First-principles data

AlGaIn2O6 (Cm, No. 8) was studied in PBE, where its E_f equals -1.88 eV atom⁻¹.

ordered BiTe0.5Se0.5 (P3m1, No. 156) was studied in PET-OMAD-S+D3(BJ) (machine-learned potential), where its E_f equals -0.25 eV atom⁻¹.

Al6Co2CuNiRh2 (Pmm2, No. 25) was studied in PBEsol, where its E_f equals -0.71 eV atom⁻¹.

FeMgO2 (R-3m, No. 166) (biaxially strained by +1.6% in the (0001) plane) was studied in PBE, where its total magnetic moment per atom equals 1.00 μB per atom.

Within PW91, Cl2CuLi (R-3m, No. 166) (under 12 GPa pressure) is found to have an effective mass of electrons of 0.41 m_0.

Within PBE+D3(BJ), antimony sulfobromide (Pnma, No. 62) (biaxially strained by -1.2% in the (100) plane) is found to have a directionally averaged hole effective mass (harmonic mean) of 0.653 m_0, an energy relative to the unstrained structure of 1.438 meV atom⁻¹ and a mean in-plane stress (negative in compression) of -0.714 GPa.

Within PBE, CsCl-type InPd (biaxially strained by +1% in the (001) plane) is found to have a lowest ω_opt(Γ) (< 0 if imaginary) of 127.0 cm-1.

Within PBEsol, O6SiTiZn2 (R3, No. 146) is found to have an E_f of -2.34 eV atom⁻¹.

Experiment gives GaAs (phase not stated) a bulk modulus of 76.9 GPa (77 K). Within GFN1-xTB (tight binding), rock-salt gallium(III) arsenide (Fm-3m, No. 225) is found to have a bulk modulus B0 of 68 GPa.

Ge5Si7 (Cm, No. 8) (biaxially strained by -1% in the (001) plane) was studied in Tersoff (force field), where its energy relative to the unstrained structure equals 2.165 meV atom⁻¹ and its mean in-plane stress (negative in compression) equals -1.638 GPa.

Within HSE06@PBE, a sheet of Bi2Se3 is found to have a calculated energy gap of 1.43 eV.

Within PBE, a sheet of MoSeTe is found to have an E_f of -0.45 eV atom⁻¹.

Within PBE, Br3Cs2I3S (R3m, No. 160) (remark: doubtful: it includes the strain energy of another functional's geometry) is found to have an E_f of -0.83 eV atom⁻¹.

trigonal lithium hexafluorozirconate (biaxially strained by +0.5% in the (0001) plane) was studied in RPBE (remark: doubtful), where its directionally averaged hole effective mass (harmonic mean) equals 2.257 m_0.

Measurements on RbGeBr3 (Pna21) find a volume of 34.80 Å³/atom (diffraction). cubic RbGeBr3 (Pm-3m) was studied in PBEsol (remark: doubtful), where its mean atomic volume equals 32.0 Å³/atom.

Experiment gives unstrained CdS (P63mc) a volume of 25.12 Å³/atom (diffraction). wurtzite CdS (P63mc) (-2.4% biaxial strain in the (0001) plane) was studied in PBE, where its mean atomic volume equals 25.4 Å³/atom.

Within r2SCAN, Ba2Mn3O10Sr2 (I4/mmm, No. 139) is found to have a calculated Eg sampled on the k-grid (possibly larger than the full-zone gap, set to 0 when less than 0.1 eV) of 0.00 eV.

Ga3N4Y (Pm-3m, No. 221) was studied in SevenNet-0 (machine-learned potential), where its speed of sound (longitudinal, polycrystalline) equals 7.249 km/s, its isotropic aggregate VS equals 3.981 km/s and its elastic Debye temperature θD equals 586.7 K.

ordered PbS0.5Se0.5 (Pmm2, No. 25) (under 1.5 GPa pressure) was studied in rVV10, where its mean atomic volume equals 28.2 Å³/atom.

AlCa2O6Ta (P4/mmm, No. 123) was studied in PBE, where its unit cell dimension a equals 3.911 Å, its c-axis lattice parameter equals 7.789 Å, its crystallographic density Dx equals 5.354 g/cc and its mean distance to the closest neighbouring atom equals 2.058 Å.

ordered ZnS0.5Te0.5 (P-4m2, No. 115) (biaxially strained by -2% in the (001) plane) was studied in PET-OMAD-S (machine-learned potential), where its energy relative to the unstrained structure equals 5.049 meV atom⁻¹ and its mean in-plane stress (negative in compression) equals -1.688 GPa.

Ba3O9SnTi2 (P4/mmm, No. 123) was studied in PBEsol (remark: doubtful), where its directionally averaged hole effective mass (harmonic mean) equals 1.136 m_0.

Al11NiTa4 (C222, No. 21) (biaxially strained by +1% in the (001) plane) was studied in EAM (force field) (remark: doubtful: it relaxed to a cell whose proportions differ from the given one's by over 8%), where its mean atomic volume equals 17.7 Å³/atom.

Within MS2, Pt2Si4TiZr (Pm, No. 6) (biaxially strained by -0.75% in the (010) plane) is found to have a mean density of states in a window of roughly ±0.2 eV centred on EF of 0.343 states/eV per atom.